We ran SevenNet-0 (machine-learned potential) on RbLaTiNbO6 in F-43m and found that its ΔE_f is -2.80 eV per atom.
We ran GGA-PBEsol on SiGe in Cm and found that its ΔE_f is 0.02 eV per atom.
As measured, PbTiO3 (P4mm) has a formation enthalpy of -1191 kJ/mol (single crystal, 298 K, Knudsen effusion mass spectrometry with DSC heat capacities). When cubic PbTiO3 in Pm-3m (started as Pm-3m) is calculated with TPSS, the ΔE_f is -2.37 eV per atom.
We ran GGA-PBEsol on Mg2HgZnO4 in I4mm (remark: doubtful: it includes the strain energy of another functional's geometry) and found that its ΔE_f is -1.59 eV per atom.